Task: estimate the r2SCAN+D3 result for LiClO₄ (#62).
Answer: calculated minimum direct band gap 7.13 eV

Task: estimate the revPBE result for ferberite (FeWO4) (P2/c).
Answer: calculated minimum direct band gap 0.10 eV

Q: What does HSE06 hybrid DFT give for CoP₃ skutterudite (geometry optimized with r2SCAN)?
A: The calculated minimum direct band gap is 0.57 eV.

Q: What does QSGW with the vertex give for BaZnOS (#63) (geometry optimized with r2SCAN)?
A: The calculated minimum direct band gap is 4.60 eV.

Task: estimate the HSEsol result for Mn₃Ta₂O₈ (#88).
Answer: calculated minimum direct band gap 3.73 eV

Task: estimate the B3LYP result for rhombohedral perovskite CsGeCl₃ (based on the r²SCAN-rVV10 crystal structure) (remark: it relaxed far from the starting structure).
Answer: calculated minimum direct band gap 2.96 eV

Q: What does DD-RSH-CAM with spin-orbit coupling give for columbite-type CaNb₂O₆ (geometry optimized with r2SCAN)?
A: The calculated minimum direct band gap is 6.64 eV.

Task: estimate the an optimally tuned hybrid with spin-orbit coupling result for RuSe₂ (#205) (geometry optimized with r2SCAN).
Answer: calculated minimum direct band gap 0.94 eV

In experiments on La2S3 (γ, Th3P4-defect structure, I-43d), the optical gap is 2.9 eV.
Q: What does r2SCAN0 give for La2S3 (Pnma)?
A: The calculated minimum direct band gap is 2.66 eV.

In experiments on ZrW2O8 (P213), the band gap is 4.0 eV (powder).
Task: estimate the HSE06 hybrid DFT result for alpha-ZrW₂O₈ (geometry optimized with r2SCAN).
Answer: calculated minimum direct band gap 5.27 eV

Q: What does HSE06+D3 give for YbCl₂ (#61)?
A: The calculated minimum direct band gap is 3.55 eV.

When LaCuOSe (P4/nmm) is measured, the band gap is 2.8 eV (direct).
Task: estimate the rVV10 result for LaCuOSe (#129).
Answer: calculated minimum direct band gap 1.36 eV

When LiB3O5 (Pna21) is measured, the band gap is 7.78 eV (298 K, direct).
Q: What does PBE0 give for LBO (LiB₃O₅) (#33) (geometry optimized with r2SCAN)?
A: The calculated minimum direct band gap is 9.11 eV.

Q: What does DFT (PBEsol) give for YCl₃ (#12)?
A: The calculated minimum direct band gap is 4.92 eV.

Q: What does HSE06 hybrid DFT give for K2ReH9 (P-62m)?
A: The calculated minimum direct band gap is 6.53 eV.

Task: estimate the HSE06 with spin-orbit coupling result for Ba2InSbSe5 (Cmc21) (on the r2SCAN+rVV10 structure).
Answer: calculated minimum direct band gap 1.97 eV

Task: estimate the rVV10 result for BaLa₂In₂Se₇ (#55).
Answer: calculated minimum direct band gap 0.58 eV

Task: estimate the r2SCANh result for NaInSe2 (R-3m) (on the r2SCAN structure).
Answer: calculated minimum direct band gap 2.26 eV

Experiment gives SrB6 (Pm-3m) a band gap of 1.15 eV (cubic hexaboride, single crystal, ARPES).
Task: estimate the HSE06 hybrid DFT result for SrB₆ (#221).
Answer: calculated minimum direct band gap 0.45 eV

In experiments on MgTiO3 (R-3), the band gap is 3.7 eV (geikielite).
Q: What does B3LYP give for geikielite (MgTiO₃)?
A: The calculated minimum direct band gap is 5.57 eV.

Q: What does G0W0@r2SCAN give for RbY(TeO₃)₂ (#62) (geometry optimized with r2SCAN)?
A: The calculated minimum direct band gap is 5.37 eV.

Q: What does HSE06 with spin-orbit coupling give for Ca5(BO3)3F (Cm) (on the r2SCAN structure)?
A: The calculated minimum direct band gap is 6.04 eV.

As measured, Bi7O5F11 (C2) has a band gap of 4.05 eV (UV-vis diffuse reflectance).
Task: estimate the r2SCAN0 result for Bi7O5F11 (C2) (on the r2SCAN structure) (remark: it relaxed far from the starting structure).
Answer: calculated minimum direct band gap 6.37 eV

Experimentally, BeSe (F-43m) has a smallest direct gap of 5.5 eV (zincblende, direct gap at zone centre).
Q: What does r2SCANh give for zinc-blende BeSe?
A: The calculated minimum direct band gap is 5.63 eV.

In experiments on In6S7 (P21/m), the band gap is 0.64 eV (single crystal, electrical conductivity and Hall coefficient against temperature).
Q: What does BEEF-vdW give for In₆S₇ (#11)?
A: The calculated minimum direct band gap is 0.51 eV.

Task: estimate the HSEsol result for CsBi3Se5 (Pnma).
Answer: calculated minimum direct band gap 1.57 eV

When PbTe (Fm-3m) is measured, the smallest direct gap is 0.32 eV (rocksalt, 300 K, direct).
Q: What does HSE06 hybrid DFT give for rock-salt PbTe (#225)?
A: The calculated minimum direct band gap is 1.19 eV.

Task: estimate the DFT (PBEsol) result for BaY2ZnO5 (Pnma).
Answer: calculated minimum direct band gap 3.11 eV

Task: estimate the LAK result for RbPSe₆ (#29) (based on the r²SCAN-rVV10 crystal structure).
Answer: calculated minimum direct band gap 2.31 eV

Task: estimate the r2SCAN0 result for Cs2Ba3(P2O7)2 (P212121).
Answer: calculated minimum direct band gap 7.72 eV

Measurements on RuGe (P213) find a band gap of 0.15 eV (B20 cubic, ceramic, electrical resistivity).
Task: estimate the r2SCAN+rVV10 result for FeSi-type RuGe.
Answer: calculated minimum direct band gap 0.30 eV

Measurements on Tl2SnS3 (C2/m) find a band gap of 1.44 eV (monoclinic).
Q: What does GLLB-SC give for Tl2SnS3 (C2/m) (on the r2SCAN+rVV10 structure)?
A: The calculated minimum direct band gap is 1.71 eV.